First-principles data

Within r2SCAN, LiCdP in R-3m is found to have a volume of 19.1 Å³/atom.

La₃TaBi₂As₃ in P6₃/mcm, #193 was studied in r2SCAN, where its volume equals 27.1 Å³/atom.

Within r2SCAN, YPaPt2 in Amm2 is found to have a volume of 22.1 Å³/atom.

Mn₄Ni₄As₃P in P4̄3m, #215 was studied in r2SCAN, where its volume equals 14.4 Å³/atom.

Within r2SCAN, MnPd₂ in Immm, #71 is found to have a volume of 14.9 Å³/atom.

Eu₂CuBe₃Ge₄ in P4̄m2, #115 was studied in r2SCAN, where its volume equals 16.6 Å³/atom.

Within r2SCAN, Th₂AlAs in Cmcm, #63 is found to have a volume of 27.4 Å³/atom.

When KAu2 (P63/mmc) is measured, the volume is 22.34 Å³/atom (diffraction). KAu₂ in Fd3̄m, #227 was studied in r2SCAN, where its volume equals 22.4 Å³/atom.

MnInAs in P4/nmm, #129 was studied in PBE, where its volume equals 22.7 Å³/atom.

Within PBE, Y₂PdPb in Fm3̄m, #225 is found to have a volume of 25.1 Å³/atom.

Within r2SCAN, Th₂Ti₂Sb₂O₃ in I4/mmm, #139 is found to have a volume of 18.3 Å³/atom.

TlCoF3 in Pm-3m was studied in r2SCAN+U, where its volume equals 14.2 Å³/atom.